Calculated properties

triclinic Mn3HgTe4 in P1, -3% strain applied along the [010] axis; r2SCAN; highest zone-centre vibration of the computed cell: 193.3 cm⁻¹; largest spin moment on one atom: 4.487 μB; energy relative to the unstrained cell: 4.546 meV/atom; uniaxial stress, positive in tension: -1.467 GPa
tetragonal Al2PBi in I-42d; PET-OMat-S (machine-learned potential); volume: 26.2 Å³/atom
orthorhombic S in Cmcm, P = 6 GPa; HSE06+D3; lattice constant a: 8.848 Å; lattice constant b: 4.747 Å; lattice constant c: 3.697 Å; density: 2.743 g/cm³; mean distance to the nearest neighbour: 1.851 Å; shortest distance from S to its first shell of neighbours: 1.851 Å; vs observed: S (S8 molecular solid, Fddd) at ambient pressure: density = 2.07 g/cm³ (298 K)
orthorhombic CsTlCaBrI3 in Imm2; LDA; volume: 40.7 Å³/atom
cubic SrLa2Se4 in Fd-3m; r2SCAN; mean electron mass: 0.63 m_e
triclinic Cu2InBTe2Se2 in P1; LDA; energy of formation: -0.11 eV/atom
tetragonal VNi2Ga in P4/mmm; PET-OMat-S (machine-learned potential); bulk modulus: 174 GPa
trigonal CsHf2N3 in P-3m1; LDA; volume: 14.6 Å³/atom
ZrTi2GeO8 in Cmmm; PBEsol; lowest optical phonon at the zone centre (negative if imaginary): -52.72 cm⁻¹
2H-TaS2 in P6_3/mmc, uniaxial [1-100] strain of +3%, laterally clamped; rVV10; density of states within about 0.2 eV of the Fermi level: 0.869 states/eV per atom; energy relative to the unstrained cell: 10.09 meV/atom; uniaxial stress, positive in tension: 5.303 GPa
tetragonal Tl2CuSbS4 in I-42m; LDA; energy of formation: -0.17 eV/atom
monoclinic SrCuLaSe3 in P2_1/m; PBEsol; energy of formation: -1.56 eV/atom
cubic MnGa4 in Im-3m; TPSS; theoretical band gap: 0.00 eV; vs observed: band gap = 0 eV (a metal, no gap)
tetragonal ZrTiGe in I4/mmm; r2SCAN (remark: without LO-TO splitting); top optical phonon: 308 cm-1
monoclinic Mg3PBrI2 in Pm; HSE06; theoretical band gap: 3.08 eV
rhombohedral RhPt2Al4 in R-3m; SevenNet-l3i5 (machine-learned potential); lowest optical phonon at the zone centre (negative if imaginary): 68.33 cm⁻¹